First-principles data

- Cs2ZnSiTe4 (I-42m): PET-OMat-S (machine-learned potential) (remark: without LO-TO splitting) highest phonon wavenumber at q = 0 (without LO–TO splitting) 346 1/cm
- tetragonal Cu2CdTiS4 (I-42m): r²SCAN (remark: doubtful) mean electronic dielectric constant ε_∞ 9.582, mean long-wavelength refractive index 3.095
- SbAsS3 (Pmn21): PET-OMAD-S+D3(BJ) (machine-learned potential) heat of formation -0.32 eV per atom
- trigonal CoAuCu (P3m1), +2% (11-20) biaxial strain: DFT-LDA computed E_g 0.00 eV
- hexagonal ZrWN2 (P-6m2): GGA-PBEsol atomic volume 12.5 Å³/atom
- monoclinic ZrTa2VSi2 (Cm): MACE-MPA-0 (machine-learned potential) atomic volume 16.3 Å³/atom
- Cd2Sn2AsP3 (C2): DFT-LDA VRH shear modulus G 31.86 GPa, E_VRH 82.28 GPa, Voigt-Reuss-Hill Poisson ratio ν_VRH 0.291, polycrystalline longitudinal sound velocity 4.549 km s⁻¹, polycrystalline transverse sound velocity 2.469 km s⁻¹
- orthorhombic HfScRh2Cu2Si4 (C222): r²SCAN+SOC computed E_g 0.00 eV
- Ba2PtH4 (I4/mmm), on the lattice of Sr2PtH4: GGA-PBEsol lowest Γ-point phonon frequency excluding acoustic modes (imaginary reported as negative) 79.89 1/cm
- tetragonal RbKNa2Se2 (P4mm): PBEsol+D3(BJ)-ATM CBM effective mass 0.24 m₀
- trigonal B3P2Sb (P3m1): PET-OMat-S (machine-learned potential) heat of formation 0.00 eV per atom
- rhombohedral Cd2Zn3Se3Te2 (R3m), +1% (11-20) biaxial strain, out-of-plane dimension fixed: HSE computed lowest direct band-gap energy E_dir 0.847 eV, energy relative to the unstrained structure 2.047 meV atom⁻¹, avg. in-plane stress (+ = tension) 1.147 GPa
- tetragonal SrSiAs2 (I-42d): GGA-PBEsol atomic volume 24.8 Å³/atom
- alpha-beryllia: rSCAN computed lowest direct band-gap energy E_dir 8.406 eV; vs observed: band gap 10.6 eV (wurtzite)
- H5NBr2 (Imm2): DD-r²SCANH computed lowest direct band-gap energy E_dir 7.528 eV
- trigonal BaMg2P2O8 (P-3): HSE computed lowest direct band-gap energy E_dir 6.636 eV
- rhombohedral Na2Li2SrP2 (R-3m): DFT-LDA m_h* (harmonic average over directions) 0.414 m₀
- monoclinic magnesium metavanadate (C2/m): GGA-PBEsol atomic volume 13.2 Å³/atom; vs observed: volume 11.28 Å³/atom (diffraction)
- In2C3N6 (C2/m): GGA-PBEsol computed lowest direct band-gap energy E_dir 1.552 eV
- SnPbSi2O8 (P2/m): r²SCAN (remark: doubtful: two programs disagree under PBEsol) κ_l,avg (300 K) 11.59 W/(m K), κ_l,avg (300 K, no isotope scattering) 11.68 W/(m K)
- hexagonal LaZn3 (P63/mmc): GGA-PBEsol atomic volume 20.3 Å³/atom
- TiIrAgCu (F-43m): GGA-PBEsol heat of formation -0.16 eV per atom
- CsRbLiInH6 (P3m1), +0.8% biaxial strain in the (0001) plane: HSE computed lowest direct band-gap energy E_dir 2.695 eV
- ZrAgAl (I4mm): MACE-MPA-0 (machine-learned potential) lowest Γ-point phonon frequency excluding acoustic modes (imaginary reported as negative) 110.4 1/cm
- orthorhombic Mg3VO4 (Cmmm): MS2 (remark: not the ground state; doubtful: it includes the strain energy of another functional's geometry) heat of formation -2.69 eV per atom
- tetragonal zirconium orthogermanate (I41/amd): PET-MAD-S 1.6 (machine-learned potential) elastic stiffness coefficient c44 89.89 GPa, Voigt-Reuss-Hill Poisson ratio ν_VRH 0.312, polycrystalline longitudinal sound velocity 7.794 km s⁻¹, polycrystalline transverse sound velocity 4.073 km s⁻¹, Debye temperature derived from elastic moduli 596.0 K
- Ag3AuSe2 (R32), +2% uniaxial strain along [11-20], other dimensions held: r²SCAN average nearest-neighbor distance 2.650 Å, shortest center-to-vertex distance in the Au coordination polyhedron 2.476 Å, maximum distance from Au to its first-shell neighbors 2.476 Å
- Al4Se3S3 (Cm), +1% uniaxial strain along [001], other dimensions held: evGW0@PBEsol computed lowest direct band-gap energy E_dir 2.723 eV
- cubic TiZn6Rh (Fm-3m): GGA-PBEsol resistivity ρ at 300 K 45.5 μΩ·cm
- orthorhombic TaMo5 (Cmmm), +1% (001) biaxial strain: DFT-LDA density of electronic states g(E) within roughly 0.2 eV on either side of the Fermi level 0.522 states/eV per atom
- trigonal Mg2Cd2S3Se (P3m1): HSE heat of formation -1.15 eV per atom
- cubic Cd2Ge (Fm-3m): GGA-PBEsol atomic volume 22.7 Å³/atom